Computed values

At the GGA-PBEsol level, MgSbSe₂I (C2/m, #12) (+0.8% uniaxial strain parallel to [100]) shows a cell volume per atom of 27 Å^3/atom. According to r²SCAN+D3(BJ), SnPt₂S₄Se₂ (P3m1, #156) (-3% uniaxial strain parallel to [11̄00]) has a cell volume per atom of 21 Å^3/atom. At the HSE06 hybrid DFT level, Ba₂CrTeO₆ (Fm3̄m, #225) shows a cell volume per atom of 13 Å^3/atom. According to GGA-PBEsol, CaBr₃ (P1̄, #2) has a cell volume per atom of 32 Å^3/atom. According to HSEsol, MgCaNi2P2 (P-3m1) has a cell volume per atom of 15 Å^3/atom. According to PET-OMAD-S (machine-learned potential), SiS2 (P3221) has a cell volume per atom of 21 Å^3/atom. Experiment gives SiS2 (I-42d) a volume of 21.34 Å³/atom (diffraction). At the PET-OMAD-S (machine-learned potential) level, PtSe (P4₂/mmc, #131) shows a cell volume per atom of 21 Å^3/atom. At the r²SCAN+D3(BJ)-ATM+SOC level, RbCdYF₆ (P312, #149) shows a cell volume per atom of 20 Å^3/atom. According to GGA-PBEsol, Ga2Hf2O7 (C2/m) has a cell volume per atom of 12 Å^3/atom. According to mBEEF, GaAl₅Sb₃As₃ (P3m1, #156) has a cell volume per atom of 26 Å^3/atom. According to r2SCAN meta-GGA, AuCuCoSn (P3m1) (at 10 GPa) has a cell volume per atom of 16 Å^3/atom. At the HSE06 hybrid DFT level, Yb₂BiTe (R3̄m, #166) shows a cell volume per atom of 33 Å^3/atom. According to PET-OMat-S (machine-learned potential), MgLa₂Al₇ (P4̄m2, #115) has a cell volume per atom of 22 Å^3/atom. At the PET-OMat-S (machine-learned potential) level, Al₅P₃Sb₂ (R3m, #160) shows a cell volume per atom of 24 Å^3/atom. At the PET-OMat-S (machine-learned potential) level, MgCdGe₂Bi₂As₂ (C2, #5) shows a cell volume per atom of 30 Å^3/atom. According to HSE06 hybrid DFT, Pb₂SSe (I4₁/amd, #141) (2 GPa) has a cell volume per atom of 27 Å^3/atom. At the PET-OMat-S (machine-learned potential) level, BaSrMg₂Ge₂ (P4mm, #99) shows a cell volume per atom of 28 Å^3/atom. According to GGA-PBEsol, PtPdCo₄ (F4̄3m, #216) has a cell volume per atom of 12 Å^3/atom. According to SevenNet-l3i5 (machine-learned potential), Ni4SnSiO8 (F-43m) (at 4 GPa) has a cell volume per atom of 10 Å^3/atom. According to PET-OMat-S+D3(BJ) (machine-learned potential), brookite (TiO₂) (+1.6% uniaxial strain parallel to [001]) has a cell volume per atom of 11 Å^3/atom. In the lab, unstrained TiO2 (Pbca) shows a volume of 10.72 Å³/atom (diffraction). According to GGA-PBEsol, CsCu2BiCl6 (R-3) (at 1.5 GPa) has a cell volume per atom of 30 Å^3/atom. At the MS0 level, Au₂ZnGeSe₄ (I4̄, #82) shows a cell volume per atom of 24 Å^3/atom. According to SG4, TiPd₅Sb (P4/mmm, #123) has a cell volume per atom of 16 Å^3/atom. At the SevenNet-0 (machine-learned potential) level, TiMoRh₃Co₃ (P4̄m2, #115) shows a cell volume per atom of 13 Å^3/atom.